{"compound": "barium zirconium titanium oxide (Ba₂ZrTiO₆)", "space_group": "#99", "method": "MS2", "remark": "doubtful: it includes the strain energy of another functional's geometry", "energy of formation [eV per atom]": -3.39}
{"compound": "NiAs-type manganese telluride", "system": "under biaxial strain of -3% in the (0001) plane", "measured": "unstrained MnTe (NiAs type, P63/mmc): smallest direct gap = 1.3 eV (approximate)", "method": "SCAN", "remark": "doubtful: the gap is so narrow that the bands may be crossed or inverted", "computed smallest direct gap [eV]": 0.878}
{"compound": "wurtzite gallium phosphide", "space_group": "#186", "system": "under biaxial strain of -1.5% in the (0001) plane", "measured": "GaP (P63mc): band gap = 2.19 eV (nanostructure, film, 10 K, photoluminescence excitation)", "method": "GW (G0W0@PBE)", "computed band gap [eV]": 2.03}
{"compound": "Ta2AsP", "space_group": "Imm2", "system": "+3% uniaxial strain along [010]", "method": "r²SCAN", "volume [Å³ per atom]": 16.7}
{"compound": "vysotskite (palladium sulfide)", "method": "GGA-PBE", "bulk modulus [GPa]": 113}
{"compound": "titanium tantalum vanadium silicide (TiTaVSi₆)", "space_group": "#3", "system": "under biaxial strain of -1% in the (100) plane", "method": "optB86b-vdW", "density of states within about 0.2 eV of the Fermi level [states/eV per atom]": 0.291}
{"compound": "α-cristobalite GeO2", "space_group": "P41212", "measured": "GeO2 (rutile, P42/mnm): band gap = 4.68 eV (10 K, optical absorption)", "method": "HSE", "computed band gap [eV]": 5.33}
{"compound": "MnI₂ (manganese(II) iodide)", "space_group": "#123", "method": "LDA", "remark": "not the ground state", "volume [Å³ per atom]": 41.4}
{"compound": "2H-tin disulfide", "space_group": "#164", "system": "+1.8% shear, axes [11̄00] and [0001]", "method": "vdW-DF-cx", "energy relative to the unstrained cell [meV/atom]": 0.323, "shear stress [GPa]": 0.251}
{"compound": "Sc2LaAlO6", "space_group": "R3", "method": "HSE", "computed band gap [eV]": 5.84}
{"compound": "CoAgAl2", "space_group": "P4/mmm", "method": "LDA", "energy of formation [eV per atom]": -0.37}
{"compound": "ordered In₀.₄Al₀.₆N", "space_group": "#160", "system": "under biaxial strain of +2% in the (0001) plane", "method": "GGA-PBEsol", "strain normal to the (0001) plane [%]": -0.957}
{"compound": "AgBSn", "space_group": "#194", "method": "GGA-PBEsol", "volume [Å³ per atom]": 17.4}
{"compound": "Ba2Zr6BCl17", "space_group": "I4/m", "system": "+2.4% biaxial strain in the (110) plane", "method": "GGA-PBEsol", "remark": "doubtful", "hole mass (harmonic mean over directions) [m_e]": 2.390}
{"compound": "LiCl (lithium chloride)", "space_group": "#221", "method": "r²SCAN", "energy relative to the rocksalt structure [meV/atom]": 312.4}
{"compound": "intermetallic MnFePtCo₅", "space_group": "#47", "method": "GGA-PBE", "net moment [μB per atom]": 1.76}